{"compound": "ordered MoGe0.5Si1.5 (0 1 0) surface", "space_group": "Amm2, no. 38", "system": "9.1 Å thick", "method": "DFT-PBEsol", "electronic DOS in a window of about ±0.2 eV centered on the Fermi energy [states/eV per atom]": 0.473}
{"compound": "ordered Cd0.5Zn0.5S0.5Se0.5", "space_group": "R3m, no. 160", "system": "I on the Se site (I_Se), sublattice concentration 1/7", "method": "DFT (LDA)", "lattice constant a [Å]": 4.063, "cell length c [Å]": 19.88, "average of the 4 shortest interatomic distances from the doping site [Å]": 2.825, "lattice volume change on a per-atom basis [%]": 3.705}
{"compound": "CsCl-type ScRu (1 1 0) surface", "system": "6.7 Å thick", "method": "DFT-PBEsol", "workfunction [eV]": 4.3}
{"compound": "Cs4WSeO6", "space_group": "P3", "system": "neutral Cs vacancy (site 1 of 4), 36-atom cell", "method": "DFT (LDA)", "remark": "doubtful", "average nearest-neighbor outward relaxation at the defect site [Å]": 0.332, "greatest distance moved by any host atom [Å]": 0.379}
{"compound": "KYAl8", "space_group": "C2/m", "system": "(010) surface, 6.4 Å film", "method": "DFT (LDA)", "workfunction [eV]": 4.0}
{"compound": "LiAg2Br3", "space_group": "Cmmm, no. 65", "method": "DFT-PBEsol", "G_VRH [GPa]": 12.16, "Young's modulus (Voigt–Reuss–Hill average) [GPa]": 33.45, "Hill-averaged Poisson ratio": 0.375, "aggregate compressional wave velocity VP [km s⁻¹]": 3.261, "shear sound speed (polycrystalline) [km s⁻¹]": 1.458}
{"compound": "Si-I (1 1 1) surface", "system": "hydrogen-terminated film, 9.4 Å thick", "method": "revPBE", "VBM depth below vacuum [eV]": 4.8}
{"compound": "sphalerite (ZnS)", "system": "(1 1 0) face, 3.8 Å thick", "method": "DFT-PBE", "remark": "doubtful: it includes the strain energy of another functional's geometry", "specific surface energy [J/m²]": 0.3}
{"compound": "Pt3S2Se4 (0 1 0) surface", "space_group": "Cm, no. 8", "system": "5.6 Å thick", "method": "DFT-PBE", "remark": "doubtful", "electronic DOS in a window of about ±0.2 eV centered on the Fermi energy [states/eV per atom]": 0.340}
{"compound": "hieratite (K2SiF6)", "system": "(1 1 0) face, 11.4 Å thick", "method": "DFT-PBE", "remark": "doubtful: it includes the strain energy of another functional's geometry", "specific surface energy [J/m²]": 0.2}
{"compound": "InAl3N4", "space_group": "Cm", "system": "(010) surface, 8.0 Å film", "method": "HSE06@PBE", "theoretical lowest direct bandgap [eV]": 2.828}
{"compound": "Ga3PAs2 (10-10) surface", "space_group": "P6_3mc, no. 186", "system": "3.4 Å thick", "method": "HSE06@PBE", "theoretical band gap [eV]": 2.6}
{"compound": "SnSi3", "space_group": "P3m1", "system": "(11-20) surface, 4.0 Å film, hydrogen-capped", "method": "DFT-HSE06", "theoretical lowest direct bandgap [eV]": 3.888}
{"compound": "ordered Sn0.125Si0.375Ge0.5", "space_group": "P-43m, no. 215", "method": "TPSS", "theoretical widest DOS gap near the Fermi level EF [eV]": 0.303, "theoretical HOMO-LUMO energy gap ΔEHL [eV]": 0.303}
{"compound": "K2MoO4", "space_group": "P-1, no. 2", "system": "Sr on the K site (Sr_K) (site 2 of 2), sublattice concentration 1/8", "method": "DFT-r2SCAN", "remark": "doubtful: two programs disagree under PBEsol", "net magnetic moment of the simulation cell (spin only) [μ_B]": 0.999}
{"compound": "ordered GaTe0.5Se0.5", "space_group": "Cm, no. 8", "method": "r2SCAN+D3(BJ)", "theoretical widest DOS gap near the Fermi level EF [eV]": 1.312, "theoretical HOMO-LUMO energy gap ΔEHL [eV]": 1.312, "experiment": "GaTe0.5Se0.5 (alloy, monoclinic, C2/m): band gap 1.8 eV (nanostructure, photoluminescence)"}
{"compound": "InGaS3 (11-20) surface", "space_group": "R3c, no. 161", "system": "6.4 Å thick", "method": "DFT-PBEsol", "VBM depth below vacuum [eV]": 6.3}
{"compound": "rhombohedral Sb (10-11) surface", "system": "14.4 Å thick", "method": "optB86b-vdW", "electronic DOS in a window of about ±0.2 eV centered on the Fermi energy [states/eV per atom]": 0.181}
{"compound": "rock-salt ZnO (0 0 1) surface", "space_group": "Fm-3m, no. 225", "system": "4.3 Å thick", "method": "PBEsol+D3", "specific surface energy [J/m²]": 1.4}
{"compound": "ZnCr2O2Se2", "space_group": "Cm, no. 8", "system": "neutral vacant Cr site (Va_Cr) (site 2 of 3), pure-element reservoirs, 28-atom supercell", "method": "DFT-PBEsol", "formation energy E_f [eV]": 1.9}
{"compound": "chalcopyrite CuGaTe2", "space_group": "I-42d", "system": "Sb substituting for Te, 1 in 16", "method": "PBEsol+D3(BJ)", "remark": "doubtful: it includes the strain energy of another functional's geometry", "substitution energy E_sub [eV]": 0.8}
{"compound": "4H-Ge", "space_group": "P63/mmc", "system": "(0001) surface, 20.0 Å film, hydrogen-capped", "method": "MACE-MPA-0 (machine-learned potential)", "surface energy γ relative to the bulk crystal and gas-phase H2 [J/m²]": 0.295}
{"compound": "YScN2", "space_group": "P4/mmm, no. 123", "method": "HSE03", "theoretical band gap [eV]": 0.8}
{"compound": "Sn3Te2", "space_group": "P2_1/m, no. 11", "method": "MACE-MPA-0 (machine-learned potential)", "K0 [GPa]": 31}